{"formula": "beta-Ga2O3", "sg": "No. 12", "case": "(100)-oriented surface, 18.2 Å thick", "xc": "GGA-PBE", "electron affinity χ [eV]": 5.05, "measured": "electron affinity 4 eV (single crystal, (100) face, photoemission spectroscopy)"}
{"formula": "TlSe-type TlInTe2", "sg": "I4/mcm", "case": "(101) surface, 10.7 Å film", "xc": "PW91", "electron affinity χ [eV]": 3.97}